According to r²SCAN, TiTaRuCo (#99) has a V/N of 14.6 Å^3/atom.

According to GFN1-xTB (tight binding), gallium mononitride ((0001) biaxial strain, ε = +1.5%) has a V/N of 13.3 Å^3/atom. In experiments on unstrained GaN (P63mc), the volume is 11.52 Å³/atom (diffraction).